DFT results

With MS2, we obtain for La2FeHfS6 (Fm-3m) a directionally averaged hole effective mass (harmonic mean) of 2.549 m₀.
With LDA, we obtain for ordered Si2.5Ge0.5C2 (R3m, #160) a formation energy per atom of 0.0 eV per atom.
With PBE+D3(BJ), we obtain for PbTlMg10 (C2, #5) (remark: doubtful: it includes the strain energy of another functional's geometry) a formation energy per atom of 0.0 eV per atom.
Calculations on a two-dimensional crystal of ReMoS4 (ε_biax = +3% in plane) with PBEsol yield a calculated E_gap of 0.0 eV.
In experiments on CsCdCl3 (P63/mmc), the optical gap is 4.75 eV (optical absorption). Calculations on cubic perovskite cesium cadmium trichloride with r²SCAN0 yield a calculated E_g (direct) of 4.738 eV.
With PBE, we obtain for Ru2WHf (Pmmm, #47) a volume per atom of 16 Å³/atom.
With LDA, we obtain for FeMnGe2 (P6/mmm, #191) (ε_biax = +1% in the (0001) plane) a volume per atom of 14 Å³/atom.
Measurements on unstrained Mn3GaN (cubic, Pm-3m) find an ordered moment of 2.34 μB (for Mn, 4.2 K). With PBE, we obtain for manganese gallium nitride (Pm-3m, #221) (ε_biax = +1.6% in the (001) plane) a density of states within about 0.2 eV of the Fermi energy of 0.672 states/eV per atom, a spin polarization near the Fermi level of -28.49 % and a maximum site-projected spin moment of 1.028 μB.
Calculations on a two-dimensional crystal of molybdenum(IV) selenide (ε_biax = -3% in plane) with Stillinger-Weber (force field) yield a lowest ω_opt(Γ) (< 0 if imaginary) of 167.0 cm-1.
With r2SCAN, we obtain for KYS2 (R-3m) (+1.5% uniaxial strain along [11-20]) (remark: doubtful) an electron effective mass of 0.58 m₀.
With PBE, we obtain for TaMoN2 (P-6m2) (at 6 GPa) a volume strain ε_V of -1.734 %.
With PBE, we obtain for rutile platinic oxide a density of states within about 0.2 eV of the Fermi energy of 0.472 states/eV per atom.
With LDA, we obtain for TaNbN2 (Imm2) (-1.5% biaxial strain in the (001) plane) an energy relative to the unstrained structure of 13.70 meV atom⁻¹ and an average in-plane normal stress (+ tensile, − compressive) of -14.27 GPa.
Calculations on ordered In0.5Ga0.5S (P63mc, #186) with r²SCAN+rVV10 yield an electron effective mass of 0.20 m₀.
With r2SCAN, we obtain for FeTl3K2O4 (Ibam, #72) a total magnetic moment per atom of 0.0 μB per atom.
With SCAN, we obtain for PtW3 (P2/m, #10) a density of states within about 0.2 eV of the Fermi energy of 0.691 states/eV per atom.